- Cu2HfIn (Fm-3m): DFT-PBEsol a-axis lattice constant 6.3146 Å; vs experiment: a = 6.351 Å (single crystal, single-crystal X-ray diffraction)
- Si-doped anatase TiO2 (2 Si replacing Ti per 8 f.u.), one quasi-random cell, stress-free, space group C2/m, the ideal anatase cell's axes a ≤ b: DFT-PBEsol (remark: not checked against measurements) cell parameter a 3.698 Å, lattice parameter b 3.698 Å, length of lattice vector c 9.338 Å, volume per f.u. 31.92 Å3, maximum deviation of the cell angles from 90° 0.1 deg
- layered hexagonal (held flat) AlN with In on 8.33% of the cation sites, clamped to the wurtzite phase's (0001) plane at -1% biaxial strain, one quasi-random Al44In4N48 cell: DFT-PBEsol (remark: not checked against measurements) unit-cell parameter a 3.115 Å, unit-cell dimension along the c axis 4.589 Å
- layered hexagonal Al0.75Sc0.25N doped with 16.7 cat% Y, held flat, clamped to the wurtzite phase's (0001) plane at +3% biaxial strain, one quasi-random Al28Sc12Y8N48 cell: DFT-PBEsol (remark: not checked against measurements) unit-cell parameter a 3.459 Å, unit-cell dimension along the c axis 4.478 Å